{"compound": "Hf2Ta3C5(110) slab", "space_group": "I4/mmm, no. 139", "system": "9.1 Å thick film", "method": "r²SCAN+rVV10", "remark": "doubtful: it includes the strain energy of another functional's geometry", "surface energy [J/m2]": 1.9}
{"compound": "ordered ZnS0.5Se0.5", "space_group": "R3m, no. 160", "system": "antimony on the zinc site (next to 3 S and 1 Se), site fraction 1/14", "method": "mBJ", "net spin moment of the cell [μB]": 1, "largest spin moment on one atom [μB]": 0.320}
{"compound": "TaSiC2(11-20) slab", "space_group": "R3m, no. 160", "system": "9.6 Å thick film", "method": "r²SCAN", "remark": "doubtful: it includes the strain energy of another functional's geometry", "surface energy [J/m2]": 1.9}
{"compound": "SnGe2SiO8", "space_group": "Cmm2, no. 35", "system": "gallium on the germanium site (site 1 of 2), site fraction 1/4", "method": "WC", "remark": "doubtful: it includes the strain energy of another functional's geometry", "substitution energy [eV]": 0.6}
{"compound": "6R-PbI2", "space_group": "R-3m", "system": "sheet, 4 layers", "method": "r²SCAN+D3(BJ)", "ionization energy [eV]": 6.4}
{"compound": "CSi3", "space_group": "P3m1, no. 156", "system": "neutral vacancy on the carbon sublattice (site 2 of 2), (0001) biaxial strain ε = -0.5%, 32-atom cell, Si-rich limit", "method": "GGA-PBEsol", "remark": "doubtful: a label or description may not fit the structure that was computed", "defect formation energy [eV]": -0.2}
{"compound": "Cu2WP2Cl2", "space_group": "Fmm2, no. 42", "system": "two-dimensional (2D) nanosheet, number of layers: 4", "method": "PBE+D3(BJ)", "cleavage energy [J/m2]": 0.5}
{"compound": "ordered Hf0.75Zr0.25O2", "space_group": "Pmm2, no. 25", "system": "neutral vacancy on the oxygen sublattice (site 6 of 6), 24-atom simulation cell", "method": "HSE06@PBE", "calculated widest gap near the Fermi level [eV]": 3.486, "calculated gap between filled and empty levels [eV]": 2.139}
{"compound": "NaAlSi", "space_group": "P4/nmm, no. 129", "system": "neutral vacancy on the silicon sublattice, +0.75% biaxial (001) strain, 24-atom supercell, elemental reference states", "method": "GGA-PBEsol", "defect formation energy [eV]": 1.2}
{"compound": "AlCu(11-20) slab", "space_group": "R-3m, no. 166", "system": "6.9 Å thick film", "method": "GGA-PBEsol", "surface energy [J/m2]": 1.3}
{"compound": "B27 iron monoboride(001) slab", "system": "4.0 Å thick film", "method": "r²SCAN", "density of states within about 0.2 eV of the Fermi level [states/eV per atom]": 0.319, "spin polarisation near the Fermi level [%]": -25.70, "largest spin moment on one atom [μB]": 2.602}
{"compound": "FeCo3", "space_group": "Fm-3m, no. 225", "method": "WC", "remark": "doubtful: it includes the strain energy of another functional's geometry", "energy of mixing from Fe and Co in the Im-3m structure [meV/atom]": -27.19}
{"compound": "Ti4Al2CN", "space_group": "P-3m1, no. 164", "method": "PET-OMAD-S (machine-learned potential)", "volume [Å³/atom]": 13}
{"compound": "zinc-blende ZnSe(110) slab", "system": "8.0 Å thick film", "method": "GGA-PBE", "electron affinity [eV]": 3.9, "measured": "electron affinity = 4.12 eV ((110) face, photoemission ionisation energy minus band gap)"}
{"compound": "ordered CdTe0.25Se0.75", "space_group": "P-43m, no. 215", "method": "vdW-DF-cx", "volume [Å³/atom]": 30}
{"compound": "BaCoNiAs2", "space_group": "I-4m2", "system": "(100) surface, 4.0 Å film", "method": "DFT-LDA", "net moment [μB/atom]": 0.1}